Crystal; Space group; System; Method; Remark; net magnetic moment μ [μB/atom]; expt.
TaFe2Pt; P4/mmm, No. 123; -; WC; -; 0.7; -
MnCo2; Fmmm, No. 69; -; DFT-LDA; -; 1.6; -
TiNbCo4; F-43m, No. 216; 1/1 superlattice; HSE06 hybrid DFT; doubtful; 0.7; -
Co4Fe2AlGa; P4/mmm, No. 123; 1/1 superlattice; DFT (PBEsol); -; 1.2; -
CrCu2In; Fm-3m, No. 225; -; WC; -; 0.8; -
Ti2AgAu; Pmm2, No. 25; 1/1 superlattice; DFT (PBEsol); -; 0.2; -
Mg2RuIrZn2; Cm, No. 8; 2/2 superlattice; DFT (PBEsol); -; 0.1; -
HfFeZn2Ag2; P-4m2, No. 115; 2/2 superlattice; r2SCAN meta-GGA; -; 0.3; -
GdCu2; Imma; -; MS-PBEl; -; 2.5; -
B2 CoFe; Pm-3m; -; r2SCAN meta-GGA; -; 2.4; saturation moment per atom = 2.42 μB (ordered alloy)
MgMnSe2; P4/nmm, No. 129; 4/4 superlattice; HISS; not the ground state; 1.2; -
Nb2Fe; I4/mmm, No. 139; -; TPSS; -; 0.3; -
Fe2CoNi2Ir7; Cmmm; 1 + 1 superlattice; HSE06 hybrid DFT; -; 1.0; -
Cs2MnCdBr6; P-6m2, No. 187; 2/2 superlattice; DD-r2SCANH; not the ground state; 0.5; -
Mn2Co4AlGe; P4/nmm, No. 129; 2/2 superlattice; DFT (PBEsol); -; 1.1; -
HfTiCl6; P-31m, No. 162; -; EV93; doubtful: the k-mesh, or the interpolation on it, may be too coarse; 0.1; -
MnFe2Ge; P4/mmm, No. 123; -; WC; -; 1.5; MnFe2Ge (alloy, P63/mmc): saturation moment per atom = 1.375 μB (saturation magnetization)
Ta4V2FeRu; P4/mmm, No. 123; 1/1 superlattice; WC; -; 0.0; -
Cr2Co2SiGe; P-6m2, No. 187; 1/1 superlattice; DFT (PBEsol); -; 0.7; -
Mn4Al2InGa; P4/mmm; 1 + 1 superlattice; r2SCAN meta-GGA; -; 1.6; -
MnSeTe; -; freestanding sheet; r2SCAN+rVV10+SOC; -; 1.0; -
Eu2HFCl2; P-4m2, No. 115; 1/1 superlattice; DFT (PBEsol); -; 2.3; -
Pt2Pd2Ni2AlGa; Pmmm, No. 47; 2/2 superlattice; DFT-LDA; -; 0.1; -
SmInTe2; R-3m; -; PBEsol+SOC; -; 1.4; -